DFT results

| formula | symmetry | case | expt. | functional | remark | result |
|---|---|---|---|---|---|---|
| W₂MoCrN₄ | No. 189 | - | - | BEEF-vdW | doubtful: it includes the strain energy of another functional's geometry | ΔH_f -0.20 eV per atom |
| TaCr₂InB₄ | No. 47 | - | - | PBEsol | - | bulk elastic modulus 222 GPa |
| Ir3AgCu4 | Cm | -1% biaxial strain in the (001) plane | - | r2SCAN | - | distance from copper to the furthest atom in its first coordination sphere 2.737 angstrom; relative change in the (001) interplanar spacing 1.153 % |
| Rb2LaYO4 | P2/m | on the lattice of K2LaYO4 | - | PBEsol | - | photon energy at which the absorption coefficient reaches 10 μm⁻¹ 4.406 eV; spectral reflectance at 589 nm 12.43 %; refractive index at 589 nm 2.089; imaginary part of the refractive index at 589 nm 0.000; refractive index at 193 nm 2.279; imaginary part of the refractive index at 193 nm 0.929 |
| SrIrRhO₆ | No. 149 | - | - | PBEsol | - | electronic density of states near the Fermi level (within about 0.4 eV) 0.654 states/eV per atom; spin polarisation of the electronic states near the Fermi level 10.49 %; max. atomic spin moment m_s 0.537 μ_B |
| CsCoBr₃ | No. 221 | - | - | HLE17 | not the ground state | electronic density of states near the Fermi level (within about 0.4 eV) 1.142 states/eV per atom; spin polarisation of the electronic states near the Fermi level -56.69 %; max. atomic spin moment m_s 2.362 μ_B |
| Cs₂S₅ | No. 12 | - | Cs2S5 (P212121): volume 31.99 Å³/atom (diffraction) | r2SCAN | - | volume 30.2 Å^3/atom |
| Ba₃WO₆ | No. 225 | - | - | HSE06 | doubtful | direction-averaged hole mass m_h (harmonic mean) 2.463 m₀ |
| HfZr₂TiO₈ | No. 21 | +3% (010) biaxial strain | - | PBEsol | without LO-TO splitting | highest-frequency Γ mode without LO–TO splitting 759 cm⁻¹ |
| LiOsF6 | R-3 | - | - | PBEsol | - | magnetic moment 0.38 μ_B/atom |
| AgAuB₂S₄ | No. 82 | - | - | PET-MAD-S 1.6 (machine-learned potential) | without LO-TO splitting | highest-frequency Γ mode without LO–TO splitting 629 cm⁻¹ |
| CdAl₄Sb₄Se | No. 160 | - | - | HSE06 | - | length of lattice vector a 4.361 angstrom; lattice parameter c 53.33 angstrom; crystallographic density D_x 4.461 g/cm3; average distance from each atom to its closest neighbor 2.621 angstrom; shortest center-to-vertex distance in the Al coordination polyhedron 2.412 angstrom; distance from aluminum to the furthest atom in its first coordination sphere 2.680 angstrom |
| Pb2GeO4 | Pmc21 | - | - | r2SCAN | - | length of lattice vector a 6.541 angstrom; lattice constant b 8.605 angstrom; lattice parameter c 8.579 angstrom; crystallographic density D_x 7.579 g/cm3; average distance from each atom to its closest neighbor 2.045 angstrom |
| TiSSe | - | sheet, +2% uniaxial strain in its plane, at right angles to a shortest lattice vector | - | PBEsol | - | E_strained − E_unstrained 2.474 meV/atom; σ_2D (uniaxial, tensile positive) 1.410 N/m |
| C₃H₆N₈ | No. 2 | -1% (001) biaxial strain | - | rVV10 | - | calculated minimum direct band gap 3.783 eV |
| Si₇C | No. 6 | under an applied pressure of 2.5 GPa | - | Tersoff (force field) | - | volume 16.6 Å^3/atom |